When O2Ti (space group P-1) is calculated with DFT-r2SCAN, the mean atomic volume is 11.5 Å³/atom. Measurements on O2Ti (P42/mnm) find a volume of 10.41 Å³/atom (diffraction). When Li4MgO3 (space group C2/c) is calculated with HSEsol, the mean atomic volume is 8.9 Å³/atom. We ran the study of a defect (r2SCAN+rVV10, against HSE06's band edges) on interstitial H in MgInF3 (space group Pm-3m) and found that its defect formation energy (DFE) with E_F at the center of the band gap, under defect-favoring growth conditions is 1.91 eV. We ran r2SCAN+rVV10 on AcNaSeTe (space group R3m) and found that its mean atomic volume is 33.1 Å³/atom.